C15 TiCo2 | PBEsol | lowest optical phonon at the zone centre (negative if imaginary): -29.94 cm⁻¹
zinc-blende SiGe [F-43m, No. 216] | r2SCAN | bulk modulus: 85 GPa
ScRuGe [P-62m] | r2SCAN | computed band gap: 0.00 eV
NbWS2Se2 [P3m1, No. 156], biaxially strained by -1.6% in the (0001) plane | PBE+D3(BJ) | strain normal to the (0001) plane: 0.449 %
YInN2 [P4/nmm] | PBE (remark: doubtful) | mean electronic relative permittivity: 10.02
BaMn2Sb2O8 [R-3, No. 148] | PBE+U | formation energy: -2.08 eV/atom
Hf4SnPtS12, sheet | HSEsol | ionization potential: 6.92 eV
stannite Ag2CdSnSe4 | PBEsol | melting point: 657.3 K [lab value: Ag2CdSnSe4 (orthorhombic, Cmc21): melting point = 635 °C (incongruent)]
β-Si3N4 [P63/m] | LDA | volume: 10.3 Å³/atom [lab value: volume = 10.42 Å³/atom (diffraction)]
TaSiC2 [Pm, No. 6], -1.5% strain applied along the [001] axis | PBE | computed band gap: 0.00 eV
β-GaN, ε_biax = +1.5% in the (001) plane, all other strains zero | MACE-MPA-0 (machine-learned potential) | energy relative to the unstrained cell: 5.520 meV/atom | mean in-plane stress, positive in tension: 4.943 GPa
LuMg3 [Pm-3m, No. 221] | PBEsol | formation energy: -0.01 eV/atom
GaSc6InN8 [C2/m, No. 12] | PBEsol | electron effective mass: 0.27 m_e
HfZrGe2O8 [C222], on the lattice of HfZrMo2O8 | PBEsol | computed band gap: 2.50 eV
Sn3GeSi8 [Cm, No. 8], -2% strain applied along the [010] axis | PET-OMAD-S (machine-learned potential) | volume: 23.2 Å³/atom
cubic SrVO3 [Pm-3m], -1.5% biaxial strain in the (110) plane | PW91 | computed band gap: 0.00 eV
ZnSiO3 [Ibam], +2.4% uniaxial strain along [001] | PBE | hole mass (harmonic mean over directions): 1.592 m_e | energy relative to the unstrained cell: 4.436 meV/atom | uniaxial stress, positive in tension: 4.180 GPa
TiRuO3 [R3c, No. 161], at 2.5 GPa | r2SCAN | volume: 10.2 Å³/atom
As2Te3, two-dimensional structure, biaxial in-plane strain ε = +1.2% | r2SCAN | electron effective mass: 0.12 m_e
GaY2N3 [P3m1] | r2SCAN | hole mass (harmonic mean over directions): 2.358 m_e
ScIrSi3 [I4mm, No. 107] | PBEsol | bulk modulus: 139 GPa
orthorhombic Ag2SO4, biaxially strained by -2% in the (100) plane | r2SCAN | lattice constant a: 5.748 Å | lattice constant b: 10.75 Å | lattice constant c: 12.27 Å | density: 5.463 g/cm³ | mean distance to the nearest neighbour: 1.719 Å | shortest distance from S to its first shell of neighbours: 1.483 Å [lab value: Ag2SO4 (oF56, Fddd): a = 5.82 Å (on the paper's own axes); unstrained Ag2SO4 (orthorhombic, Fddd): density = 5.45 g/cm³]
V3B4 [Immm] | PBEsol | lattice constant a: 2.965 Å | lattice constant b: 3.015 Å | lattice constant c: 13.14 Å | density: 5.541 g/cm³ | mean distance to the nearest neighbour: 1.949 Å | shortest distance from B to its first shell of neighbours: 1.725 Å [lab value: a = 2.982, b = 3.06, c = 13.225 Å (295 K, diffraction, on the paper's own axes), density = 5.43 g/cm³ (orthorhombic, theoretical (X-ray) density)]
Lu2Zn17 [R-3m, No. 166] | PET-OMAD-S (machine-learned potential) | volume: 15.0 Å³/atom [lab value: volume = 15.85 Å³/atom (diffraction)]
rock-salt YbSe | PBEsol (remark: 4f levels left out) | computed smallest direct gap: 2.516 eV
HfTiRu2O8 [P2/m, No. 10], +1.2% strain applied along the [100] axis | PBE | volume: 11.4 Å³/atom
CsCl-type MgSc, +1% strain applied along the [110] axis | rVV10 | density of states within about 0.2 eV of the Fermi level: 1.264 states/eV per atom | mean Fermi velocity: 2.998 10⁵ m/s
Bi2RuFeO6 [R3, No. 146] | MACE-MPA-0 (machine-learned potential) (remark: without LO-TO splitting) | highest zone-center phonon: 394 cm-1
WMo2S6, two-dimensional structure, biaxial in-plane strain ε = +2.4% | RPBE+SOC | hole mass (harmonic mean over directions): 2.245 m_e
PtNi3Ge4 [Pm, No. 6], keeping the PtNi3Si4 lattice | PBEsol | mean distance to the nearest neighbour: 2.306 Å | mean distance from the Ge site to its first shell of neighbours: 2.453 Å
TiNbO4 [P-421m, No. 113] | MACE-MPA-0 (machine-learned potential) | formation energy: -2.88 eV/atom
BaLa3P3S [P-6m2, No. 187] | PBE | hole mass (harmonic mean over directions): 0.431 m_e